Computed values

With r2SCAN, we obtain for alpha-LiAlO2 (R-3m) (temperature: 300) a largest eigenvalue of κ_lat (r2SCAN, phonon BTE, T = 300 K) of 30.59 W/(m K), a directionally averaged lattice thermal conductivity κl at room temperature for a monoisotopic composition (Peierls–Boltzmann equation, r2SCAN) of 25.02 W/(m K), a τ_4ph⁻¹/τ_tot⁻¹ for heat-carrying modes (r2SCAN-BTE, T = 300 K) of 15.0 %, a phonon mean free path at 50% cumulative lattice thermal conductivity at room temperature (BTE, r2SCAN) of 15.9 nm, a lattice thermal conductivity κa at room temperature from r2SCAN BTE calculations of 30.59 W/(m K) and a κph(300 K) parallel to b from the Peierls–Boltzmann equation at the r²SCAN level of 30.59 W/(m K). In experiments on LiAlO2 (P41212), the thermal conductivity is 13.5 W/(m K) (300 K, experimental value quoted from Ortiz et al.).

With r2SCAN, we obtain for ThSi2-type barium digermanide (No. 141) (spin-orbit: if heavy) a logarithmic average phonon frequency ω_log in r2SCAN, including any spin-orbit correction of 10.3 meV, a London magnetic penetration depth of the defect-free crystal (r2SCAN plus any SOC correction) of 98 nm, a clean-limit coherence length of 66 nm, a superconducting gap variation across the Fermi surface (r2SCAN, SOC-corrected where applicable) of 31 % and a λ⟨ω²⟩ (r2SCAN, with any SOC correction) of 126 meV².

Calculations on a (10-10)-oriented In3Ni2Sc3 surface (No. 189) (nonmagnetic calculation) with r2SCAN yield a WF of 4.03 eV.

With r²SCANh, we obtain for AlRe3O12 (C2/c) a calculated minimum direct energy gap of 5.38 eV, a crystal density of 4.45 g/cm3 and an E_hull (compound itself excluded from the hull) of 26 meV per atom.

With r2SCAN, we obtain for WGd6O12 (No. 148) a crystal density of 8.18 g/cm3, an E_hull (compound itself excluded from the hull) of -19 meV per atom and a cohesive energy of the solid of 7.00 eV atom⁻¹.

With r²SCAN+rVV10, we obtain for Al3GaIn4Te8I4Br4 (No. 156) a bulk modulus K of 20 GPa.

With r2SCAN, we obtain for ZnW3V6 (No. 123) a maximum local magnetic moment of 0.75 Bohr magnetons, a saturation magnetization of 0.00 T, an unsigned degree of spin polarisation at EF of 0.00 % and a ferromagnetic stabilization energy relative to the lowest competing magnetic order of -9 meV per magnetic atom.

Calculations on SnGe2O6 (P42/mnm) with DD-r²SCANH with spin-orbit coupling yield a calculated band gap of 4.38 eV.